DFT results

compound, symmetry, functional, remark, ΔHf [eV/atom], lab value
Os2MgZn4Ga, "R-3m, no. 166", PET-OMAD-S (machine-learned potential), -, 0.2, -
NaMgHBr2, "P2/m, no. 10", PBE+D3(BJ), -, -1.2, -
LaZn2Si2, "Imm2, no. 44", PBEsol+D3, doubtful: it includes the strain energy of another functional's geometry, -0.4, -
YNiGaAl2, "Pnma, no. 62", GGA-PBE, -, -0.6, -
MgZn2S3, "P3m1, no. 156", GGA-PBEsol, -, -1.0, -
cubic Heusler Ni2MnGa, -, GGA-PBE, -, -0.3, "formation enthalpy = -119 kJ/mol, or -0.309 eV per atom (give or take 0.04, by high-temperature direct reaction calorimetry)"
ordered Hf0.5Ti0.5S2, "Cmmm, no. 65", GGA-PBEsol, -, -1.3, -
LaCuNCl, "R3m, no. 160", PET-MAD-S 1.6 (machine-learned potential), -, -1.3, -